Simulation summary

With r²SCAN, we obtain for NbWAl6 [No. 65] an intrinsic resistivity at 300 K of 47.7 uOhm cm.
With GGA-PBE, we obtain for ZnO [F-43m] a reciprocal of the direction-averaged inverse hole effective mass of 0.350 m₀. Measurements on ZnO (wurtzite, P63mc) find a hole mass of 0.59 m_e (single value).
With GGA-PBEsol, we obtain for Cu3Au-type Pt3Sn a density of states within about 0.4 eV of the Fermi energy of 0.338 states/eV per atom, a G_VRH of 67.50 GPa, an aggregate Young's modulus Y (VRH) of 184.5 GPa, an elastic stiffness c11 of 300.4 GPa, an elastic stiffness c12 of 196.6 GPa and an elastic stiffness c44 of 80.48 GPa.
Calculations on zinc-blende beryllium telluride (ε_[111] = +2%, uniaxial) with GGA-PBEsol yield a bulk elastic modulus of 58 GPa. Experimentally, unstrained BeTe (zinc blende (B3), F-43m) has a bulk modulus of 66.8 GPa (powder, 300 K).
With GGA-PBEsol, we obtain for InBN2 [No. 115] (under biaxial strain of -2% in the (001) plane) an energy relative to the unstrained structure of 9.695 meV per atom and an average in-plane stress (tensile positive) of -7.855 GPa.
Calculations on silicon carbide (SiC) [No. 156] (under biaxial strain of +0.75% in the (0001) plane) with GW (G0W0@PBE) yield a computed Eg^dir of 3.173 eV. In experiments on unstrained SiC (3C, F-43m), the smallest direct gap is 6.0 eV (298 K).
With r²SCAN, we obtain for pyrite-type gold diantimonide (at 8 GPa) a computed VBM–CBM gap of 0.00 eV. In the lab, AuSb2 (Pa-3) at ambient pressure shows a band gap of 0 eV (a metal, no gap).
Calculations on B1 zirconium nitride with PET-OMAD-S (machine-learned potential) yield an aggregate compressional wave velocity VP of 7.513 km s⁻¹, a polycrystalline shear wave velocity of 4.251 km s⁻¹ and a Debye temperature from elastic constants of 618.7 K. Experimentally, ZrN (Fm-3m) has a Debye temperature of 515 K (B1, calorimetric, computed per mole of metal atoms, not per mole of all atoms, low-temperature specific heat).
With SCAN, we obtain for half-Heusler TiNiGe a computed VBM–CBM gap of 0.77 eV.
Calculations on vacancy-ordered double perovskite cesium hexachloroplumbate(IV) [No. 225] with LAK yield a V/N of 31.7 Å³/atom. Experiment gives it a volume of 31.39 Å³/atom (diffraction).
With GGA-PBEsol, we obtain for AlB2-type yttrium diboride a Debye temperature from elastic constants of 800.6 K.
Calculations on delafossite ScCuO2 [No. 166] (under biaxial strain of +1% in the (10-10) plane) with GGA-PBEsol yield a computed VBM–CBM gap of 2.15 eV. Experimentally, unstrained ScCuO2 (3-layer polytype, R-3m) has an optical gap of 3.88 eV (powder, UV-vis absorption spectra).
Calculations on KRh2P2 [I4/mmm] with r2SCAN+rVV10 yield a V/N of 19.6 Å³/atom. In experiments on it, the volume is 19.59 Å³/atom (diffraction).
Calculations on ordered Cs0.25K0.75Cl [No. 221] with r²SCAN (remark: doubtful: it includes the strain energy of another functional's geometry) yield an enthalpy of mixing ΔH_mix from the Fm-3m end members KCl and CsCl of 42.54 meV per atom.
Calculations on Al2PN [No. 115] with GGA-PBEsol yield a bulk elastic modulus of 124 GPa.
With PET-OMAD-S (machine-learned potential), we obtain for ScAu2Al [No. 225] a V/N of 17.2 Å³/atom.
With GGA-PBEsol, we obtain for CdSnS2 [No. 187] a lowest optical phonon frequency at Γ (imaginary shown as negative) of 65.81 cm^-1.
Calculations on tetragonal PdO [P42/mmc] with HSE yield a computed VBM–CBM gap of 0.93 eV. Experiment gives it an optical gap of 0.6 eV (298 K, diffuse reflectance).
Calculations on B1 hafnium nitride (ε_[001] = +1%, uniaxial) with r²SCAN yield a ρλ figure of merit for basal-plane transport of 6.505 10⁻¹⁶ Ω m², an out-of-plane (c-axis) ρλ product of 6.764 10⁻¹⁶ Ω m², an energy relative to the unstrained structure of 1.920 meV per atom and a uniaxial tensile stress (negative in compression) of 5.321 GPa.
With PET-OMAD-S (machine-learned potential), we obtain for rutile iridium oxide (at 3 GPa) an elastic stiffness c44 of 114.0 GPa and a Poisson's ratio (Voigt–Reuss–Hill average) of 0.352.
Calculations on Ga2InP3 [No. 119] with PET-OMat-S (machine-learned potential) yield a V/N of 22.6 Å³/atom.
With MACE-MPA-0 (machine-learned potential), we obtain for alpha-Ta2C [P-3m1] (+2% uniaxial strain along [0001]) a V/N of 13.9 Å³/atom. As measured, unstrained Ta2C (P-3m1) has a volume of 13.77 Å³/atom (293 K, diffraction).
With rev-vdW-DF2, we obtain for graphite (carbon) [No. 194] (under biaxial strain of +0.5% in the (0001) plane) an elastic stiffness c44 of 8.05 GPa, an energy relative to the unstrained structure of 1.501 meV per atom, an average in-plane stress (tensile positive) of 6.096 GPa and a Poisson's ratio (Voigt–Reuss–Hill average) of 0.193. Experiment gives unstrained C (graphite, P63/mmc) a C44 of 4.5 GPa (single crystal, 293 K) and a Poisson's ratio of 0.31 (polycrystal, 298 K, isotropic graphite, extrapolated to zero porosity).
With GGA-PBEsol, we obtain for CsCl-type YAu a V/N of 22.3 Å³/atom. When it is measured, the volume is 22.54 Å³/atom (diffraction).